Simulation summary

HSE06 hybrid DFT run on AuCrS₄ (space group P2/m) finished: computed energy gap = 0.87 eV
r2SCAN meta-GGA run on SrWO2N (space group Pmma) finished: calculated density = 8.39 g/cm^3, cohesive energy (E_coh) = 6.25 eV/atom, density of states at the Fermi level = 0.22 per eV per atom
DFT (PBEsol) run on rock-salt NbC finished: logarithmically averaged phonon energy ħω_log = 28.8 meV, London penetration depth λ_L in the clean limit = 35 nm, intrinsic coherence length ξ_0 = 54 nm, relative width of the superconducting gap distribution on the Fermi surface = 28 %, electron–phonon coupling constant times mean square phonon energy = 1312 meV²
HSE06 hybrid DFT run on Ge₅Si (space group Imm2) finished: computed direct band gap = 1.27 eV, calculated density = 4.84 g/cm^3, E_compound − E_competing phases = 6 meV atom⁻¹
r2SCAN meta-GGA run on matlockite-type CaClF finished: heat of formation = -3.52 eV/atom
optB86b-vdW run on BiGaCl4 (space group Cm) finished: heat of formation = -1.06 eV/atom
HSE06 hybrid DFT run on LiAs₃O₄Cl₂ (space group P1) finished: computed direct band gap = 4.22 eV
DD-RSH-CAM with spin-orbit coupling run on zinc-blende AlAs (space group F-43m) finished: computed energy gap = 2.15 eV [experiment: band gap = 2.16 eV (approximate)]
r2SCAN meta-GGA run on Li3ZnSbO5 (space group Cm) finished: net spin moment = 0.00 Bohr magnetons per atom
r2SCAN meta-GGA run on LiBiSe₂ (space group Fd-3m) finished: high-frequency dielectric constant ε_∞ = 10.60
r2SCAN meta-GGA run on inverse spinel Zn₂SnO₄ (space group Imma) finished: atomic volume = 11.6 Å³/atom
r2SCAN meta-GGA run on MgZr₂C (space group P6₃/mmc) finished: heat of formation = -0.53 eV/atom
Boltzmann equation in PET-MAD, on a structure that the potential relaxed and DFT didn't run on GaF₃ (space group Fd-3m), temperature: 300 finished: mean phonon thermal conductivity κ_ph at 300 K from the Peierls-Boltzmann equation with a learned interatomic potential = 5.91 W/m-K, κ_ph at 300 K along the most thermally conductive direction, from the BTE using a machine learning potential (MLP) = 5.91 W/m-K, smallest principal value of the MLIP-based BTE lattice thermal conductivity tensor at 300 K = 5.91 W/m-K, highest-to-lowest directional ratio of lattice thermal conductivity κ_l at 300 K obtained by solving the BTE with a machine learning potential (MLP) = 1.00, direction-averaged LTC in the isotopically pure limit at 300 K (MLP-based phonon BTE) = 5.93 W/m-K, mean relative phonon linewidth at 300 K (BTE, machine-learning potential) = 2.2 %
DFT (PBE) run on CsAsI₄ (space group Cmcm) finished: net spin moment = 0.00 Bohr magnetons per atom
r2SCAN+rVV10 run on BiSbSe₂S (space group P3m1) finished: static dielectric constant = 104.7
r2SCAN+D4 run on HgPt₃Se₂ (space group R-3m) finished: net spin moment = 0.00 Bohr magnetons per atom
r2SCAN meta-GGA run on Sr6CaH12Br2 (space group P-6) finished: hydrostatic piezoelectric charge coefficient = 0.0 pC/N, largest shear component of the piezoelectric tensor d_ij = 5.1 pC/N, max. thickness-shear k² = 0.8 %
r2SCAN+rVV10 run on K₃SbS₄ (space group I-43m) (remark: without LO-TO splitting) finished: highest phonon wavenumber at q = 0 (without LO–TO splitting) = 357 cm^-1 [experiment: K3SbS4 (Cmc21): highest zone-centre phonon = 390 cm⁻¹ (powder, Raman)]
r2SCAN meta-GGA run on Li₂LuPd₂ (space group I4/mmm) finished: calculated density = 7.90 g/cm^3, cohesive energy (E_coh) = 3.74 eV/atom, density of states at the Fermi level = 0.386 per eV per atom
a learned potential, Reuss's bound at 300 K, on a structure that the potential relaxed and DFT didn't run on Pr₂MgAu₅Cd₂ (space group R-3m) finished: bulk modulus in the Reuss approximation at 300 K computed with a machine-learned force field = 88.1 GPa
BSE on r2SCAN run on Li(H₂S)(SH) (space group C2/m) finished: X-ray linear dichroism (XLD) at the lithium K edge = 7 Mb, E_CBM − E_peak for the first Li K-edge XANES peak (BSE) = 1.2 eV
r2SCAN+rVV10 run on K₂AgP (space group Cmcm) finished: dn_avg/dP = 20.77 10⁻³ per GPa, stress-optical constant C_max = 71.45 per TPa, maximum acousto-optic figure of merit M_2 for longitudinal waves = 144.4 10⁻¹⁵ s³/kg, maximum Brillouin figure of merit n⁷p²/(ρv) = 705 10⁻⁹ m² s/kg
r2SCAN meta-GGA run on KPtAs (space group P213) finished: heat of formation = -0.65 eV/atom
HSE06 hybrid DFT run on KAg3S2 (space group P-3m1) finished: net spin moment = 0.00 Bohr magnetons per atom
r2SCAN meta-GGA run on SrZrN₂ (space group R-3m) finished: high-frequency dielectric constant ε_∞ = 9.07, lowest zone-centre optical mode frequency = 83 cm^-1, wavenumber of the highest vibrational mode at the Brillouin zone center with TO–LO splitting = 598 cm^-1, average polar-mode frequency ⟨ω⟩ = 95 cm^-1
r2SCAN meta-GGA run on beta-V₂O₅ (remark: without LO-TO splitting) finished: highest phonon wavenumber at q = 0 (without LO–TO splitting) = 1103 cm^-1 [experiment: highest zone-centre phonon = 1017 cm⁻¹ (powder, Raman spectroscopy)]
G0W0@r2SCAN (with r2SCAN's spin-orbit coupling added) run on Ba₂NH (space group P-3m1) finished: minimum vertical band gap from one-shot GW with spin-orbit coupling = 2.56 eV, computed energy of the minimum direct gap above E_g in G₀W₀ with SO coupling = 0.00 eV
r2SCAN meta-GGA run on brannerite-type CdV₂O₆ finished: high-frequency dielectric constant ε_∞ = 5.38, lowest optical phonon frequency = 115 cm^-1, wavenumber of the highest vibrational mode at the Brillouin zone center with TO–LO splitting = 969 cm^-1, largest principal refractive index = 2.46, maximum principal-axis Born charge Z* for V = 6.90 e
r2SCAN+rVV10, from the optical spectrum run on HfAs₂ (space group Pnma) finished: Drude plasma frequency = 1.63 eV
r2SCAN meta-GGA run on AcHfO3 (space group Pm-3m) finished: atomic volume = 14.4 Å³/atom
r2SCAN+rVV10 with independent particles and G0W0's gap, where absorption reaches 1 per μm run on NaTaTe₂ (space group P6₃/mmc) (remark: by direct transitions alone, 0.35 eV above the indirect gap) finished: E(α = 1 μm⁻¹) = 1.13 eV
r2SCAN+rVV10 run on Ba2La2N3Br (space group R-3m) finished: heat of formation = -1.50 eV/atom